At the PBEsol level, antifluorite Mg2C shows an isotropic Poisson ratio (VRH) of 0.162, an isotropic aggregate VP of 9.051 km/s, a transverse acoustic velocity vT in polycrystalline form of 5.749 km/s and a θD from the mean sound velocity of 794.7 K.
At the HSE06 level, tetragonal Li5HCl4 (I4/mmm) shows a calculated minimum direct band gap of 5.812 eV.
According to PBEsol, trigonal Nb3TiSi2Sn2 (P-3m1) (ordered, space group P-3m1, 20% unlike pairs) has a bulk modulus B of 132 GPa.
According to SCAN+rVV10, cubic CoIrScGe (F-43m) (P = 10 GPa) has a net magnetization of 0.26 Bohr magnetons per atom.
At the r2SCAN level, orthorhombic AlIn2AsSb2 (F222) shows a DOS within ~0.2 eV of EF of 0.373 states/eV per atom.
According to LDA, tetragonal Zn4FeSc2Ge2 (I4/mmm) (ferromagnetic) has a DOS within ~0.4 eV of EF of 0.509 states/eV per atom, a spin polarization near the Fermi level of -33.00 % and a maximum site-projected spin moment of 2.354 Bohr magnetons.
At the r2SCAN+D3(BJ) level, monoclinic C5H13O3P (P21/c) shows a calculated bandgap of 5.44 eV.
At the HSE06 level, orthorhombic Mn4TaTi3 (Pmmm) shows a calculated bandgap of 0.00 eV.
According to PBEsol, tetragonal CoHoC (P42/mmc) (P = 5 GPa) has a (V − V0)/V0 of -3.407 %.
At the LDA level, cubic InPd2Ce (Fm-3m) shows a net magnetization of 0.09 Bohr magnetons per atom.
At the PBEsol level, monoclinic Ti3CrP4 (P2/m) (remark: not the ground state) shows a DOS within ~0.2 eV of EF of 0.793 states/eV per atom, a spin polarization near the Fermi level of 0.65 % and a maximum site-projected spin moment of 1.763 Bohr magnetons.
At the mBEEF level, MgRhF6 (P-3) (remark: doubtful: it includes the strain energy of another functional's geometry) shows a relative energy vs. R-3 ordering of 177.1 meV per atom.
At the PBEsol level, hexagonal TlY2CsTe4 (P-6m2) shows a V/N of 35.3 Å^3/atom.
According to PBEsol, cubic BiMnO3 (Pm-3m) has a net magnetization of 0.74 Bohr magnetons per atom. In experiments on BiMnO3 (phase not stated), the saturation moment per atom is 0.72 μB (polycrystal, bulk).
At the HSE06 level, Hf4N3 (C2/m) shows a bulk modulus B of 234 GPa.
According to rVV10, tetragonal CO2 (P42/mnm) (P = 6 GPa) has a V/N of 10.7 Å^3/atom. Experiment gives CO2 (Pa-3) at ambient pressure a volume of 14.82 Å³/atom (150 K, diffraction).
At the r2SCAN level, monoclinic MoRePSb3 (Cm) shows a V/N of 19.4 Å^3/atom.
At the MACE-MPA-0 (machine-learned potential) level, B8 BeTe shows a V/N of 18.9 Å^3/atom.
At the AM05 level, monoclinic Cd3MnMg4S4Te4 (Cm) (uniaxial [010] strain of +4.5%) shows a calculated bandgap of 1.30 eV.
According to evGW0@r2SCAN, K2In3 (I4/mmm) has a calculated minimum direct band gap of 0.796 eV.
At the TASK level, trigonal MoWSn2S8 (P3m1) (remark: doubtful: so small a gap may close between the k-points) shows a photon energy at which the absorption coefficient reaches 10 μm⁻¹ of 2.015 eV, a R(589 nm) of 33.79 %, a real part of the complex refractive index at 589 nm of 3.685, an extinction coefficient at 589 nm of 0.560, a real part of the complex refractive index at 193 nm of 2.600 and an extinction coefficient at 193 nm of 2.039.
According to DD-r2SCANH, BeCd2Te3 (Cmc21) (on the lattice of BeHg2Te3) has a photon energy at which the absorption coefficient reaches 10 μm⁻¹ of 3.450 eV, a R(589 nm) of 22.57 %, a real part of the complex refractive index at 589 nm of 2.810, an extinction coefficient at 589 nm of 0.000, a real part of the complex refractive index at 193 nm of 2.082 and an extinction coefficient at 193 nm of 2.531.
At the LDA level, orthorhombic AuPt3Ce4 (Pmm2) shows a DOS within ~0.2 eV of EF of 3.472 states/eV per atom, a spin polarization near the Fermi level of 50.30 % and a maximum site-projected spin moment of 0.447 Bohr magnetons.
According to PBEsol, hexagonal Sn4Co6ZrSi2 (P-6m2) has a density of 8.729 g/cm3, a mean nearest-neighbour distance of 2.540 Å, a lattice parameter a of 5.126 Å, a lattice constant c of 8.156 Å and an average first-shell bond length around the Sn site of 2.609 Å.
At the vdW-DF-C09 level, NaAlSiTe4 (I-4) shows a V/N of 33.3 Å^3/atom.
At the HSE06 level, BaCa2Ag3O6 (C2/m) shows a calculated bandgap of 0.00 eV.
At the r2SCAN+D3(BJ) level, triclinic C5H5NTe3 (P-1) (ε_biax = -1.2% in the (001) plane) shows a V/N of 14.7 Å^3/atom.
At the r2SCAN+rVV10 level, orthorhombic CdTeMoO6 (P21212) shows a calculated bandgap of 3.46 eV. Experimentally, CdTeMoO6 (tetragonal, P-421m) has a band gap of 3.59 eV.
According to SCAN, trigonal Cd5CaAs4 (P-3m1) has a calculated bandgap of 0.00 eV.
According to GLLB-SC, GaAl3As4 (P-43m) has a hole effective mass (harmonic mean over directions) of 0.242 m0.
At the rMS-RPBEl level, monoclinic Ag4Au2PtNi (Pm) (ε_biax = +3% in the (001) plane) shows a DOS within ~0.2 eV of EF of 0.509 states/eV per atom.
According to PBEsol, D03 AlFe3 (ε_biax = +2% in the (111) plane) has a mL (most magnetic element) of 0.057 Bohr magnetons, a strain energy Es of 11.46 meV per atom and a mean in-plane stress σ∥ (positive = tensile) of 8.229 GPa.